First-principles data

BaSrZn6In (space group P-3m1, trigonal), P-3m1 ordered phase, 100% dissimilar pairs | PET-OMat-S (machine-learned potential) | volume: 23.0 Å³/atom
bismuthinite (Bi2S3) (space group Pnma, orthorhombic), ε = -3% along [001], all other strain components zero | rev-vdW-DF2 | hole mass (harmonic mean over directions): 0.789 m_e | energy relative to the unstrained cell: 5.354 meV/atom | uniaxial stress, positive in tension: -2.272 GPa
LiFeI4 (space group P2/m, monoclinic), alternating spin-up and spin-down (010) planes | DFT-HSE06 | net magnetic moment: 0.00 μB/atom
Ge2SiC (space group R3m, rhombohedral) | DFT-PBEsol | volume: 15.9 Å³/atom
USn (space group R-3m, rhombohedral), under uniaxial strain of +0.8% in the [0001] direction | DFT (LDA) | volume: 22.2 Å³/atom
GdInSe2 (space group R-3m, rhombohedral) | DFT-r2SCAN | net magnetic moment: 1.75 μB/atom
TaMoSi3C5 (space group R3m) | DFT-r2SCAN | volume: 11.6 Å³/atom
W2S2SeTe (space group P3m1) | rev-vdW-DF2 | volume: 20.2 Å³/atom
Hf5Te4 (space group I4/m, tetragonal), +3% shear deformation between [001] and [100] | DFT-r2SCAN | computed band gap: 0.00 eV
Ga3B2Sb5 (space group I-4m2, tetragonal), cell parameters taken from Al3B2Sb5 | DFT-HSE06 | computed smallest direct gap: 0.587 eV
Ta4Ru2NiAl9 (space group P4mm), -3% biaxial strain in the (001) plane | DFT-HSE06 | density of states within about 0.4 eV of the Fermi level: 0.467 states/eV per atom | energy relative to the unstrained cell: 16.25 meV/atom | mean in-plane stress, positive in tension: -5.651 GPa
Rb3Cs3Cd6AsP5 (space group P31m, trigonal) | DFT-r2SCAN | volume: 31.8 Å³/atom
SiBr4 (space group I-43m) | rev-vdW-DF2 (remark: doubtful: two programs disagree under rev-vdW-DF2) | volume: 38.0 Å³/atom; vs experimental value: SiBr4 (P21/c): volume = 33.91 Å³/atom (147 K, diffraction)
ordered Hg0.2Mg0.8S (space group I-4, tetragonal) | DFT-HSE06 | computed band gap: 3.45 eV
CrCu2Pd (space group Fm-3m) | DFT-r2SCAN (remark: not the ground state) | volume: 13.5 Å³/atom
CoNi3Si4 (space group R3) | DFT-r2SCAN | density of states within about 0.2 eV of the Fermi level: 0.237 states/eV per atom